Calculated properties

## BaLaIr in P3m1
PBEsol results
electronic DOS in a window of about ±0.2 eV centered on the Fermi energy: 0.474 states/eV per atom
average Fermi velocity: 3.793 10⁵ m/s
G_H: 9.21 GPa
Young's modulus E in the Hill approximation: 24.25 GPa
elastic tensor component C11: 55.80 GPa
elastic tensor component C12: 20.90 GPa

## In3BN2SbP in Cm
PET-OMAD-S (machine-learned potential) results
G_H: 38.55 GPa
Young's modulus E in the Hill approximation: 100.7 GPa
Poisson's ratio (Voigt–Reuss–Hill average): 0.306
longitudinal wave velocity of the polycrystalline aggregate: 4.785 km s⁻¹
shear sound speed (polycrystalline): 2.530 km s⁻¹
elastic-constant Debye temperature T_D: 318.5 K

## Mg4SnGe in P4/mmm
PBEsol results
shear sound speed (polycrystalline): 3.126 km s⁻¹
elastic-constant Debye temperature T_D: 359.7 K

## Ca2LaNbO6 in I4/m
BEEF-vdW results
effective mass of electrons: 1.06 m₀

## BaCa2As2 in P-3m1
LDA results
average volume per atom: 30.8 A^3/atom

## ordered PbZnS1.5Te0.5 in R3m
LDA results
ΔE_f: -0.48 eV/atom

## CsIn2 in Imma
LDA results
remark: without LO-TO splitting
highest Γ-point phonon frequency: 122 cm⁻¹

## B3P2Sb in Imm2
AM05 results
average volume per atom: 13.6 A^3/atom

## Cu3Pt in I4/mmm
WC results
average volume per atom: 12.4 A^3/atom

## Pt3Cu5 in R-3m
r²SCAN results
e-ph resistivity at 300 K (I ∥ ab): 7.991 μΩ-cm
e-ph resistivity at 300 K (I ∥ c): 8.104 μΩ-cm
total EPC strength λ: 0.207
electron MFP at 300 K: 14.67 nm

## BaWAs3 in C2/m, at a pressure of 1.5 GPa
r²SCAN results
longest center-to-vertex distance in the As coordination polyhedron: 2.558 Å
ΔV/V: -3.293 %

## Au2CuSbS4 in I-42m
PBEsol results
ΔE_f: -0.04 eV/atom

## Cd2CuInSe4 in Cm
r²SCAN results
avg. distance from Cd to its 4 NNs: 2.642 Å

## PtSSe in P-3m1
rVV10 results
remark: without LO-TO splitting
highest Γ-point phonon frequency: 306 cm⁻¹

## K2TlAsF6 in R3
SevenNet-l3i5 (machine-learned potential) results
average volume per atom: 19.8 A^3/atom

## Rh5Pb3 in Cmmm
PBEsol results
remark: without LO-TO splitting
highest Γ-point phonon frequency: 204 cm⁻¹

## pyrite-type SiAs2 in Pa-3
rev-vdW-DF2 results
remark: doubtful: it includes the strain energy of another functional's geometry
ΔE_f: 0.04 eV/atom
lab value: SiAs2 (Pbam): formation enthalpy = -11.1 kJ/mol (298 K, direct synthesis drop calorimetry)

## ordered GaTe0.25Se0.5S0.25 in Pm
r²SCAN+D3(BJ) results
average volume per atom: 25.5 A^3/atom

## Ti3Rh5 in P4/mmm
HSE06 results
electronic DOS in a window of about ±0.2 eV centered on the Fermi energy: 0.478 states/eV per atom

## Mo2Ru3Ni in P3m1
HSE06 results
theoretical energy gap: 0.00 eV

## WMnMoAl in F-43m
PBEsol results
magnetic moment per atom: 0.45 Bohr magnetons per atom

## RbKInF5 in Pmmm
PBEsol results
remark: without LO-TO splitting
highest Γ-point phonon frequency: 540 cm⁻¹

## K2Te5 in C2/m
r²SCAN results
calculated density: 4.473 g/cm³
⟨d_NN⟩: 3.068 Å
unit-cell edge length a: 11.23 Å
lattice parameter b: 9.070 Å
c-axis length: 5.817 Å
interaxial angle β in the conventional cell: 116.2 degrees

## Sr2CrWO6 double perovskite in I4/m
HISS results
magnetic moment per atom: 0.20 Bohr magnetons per atom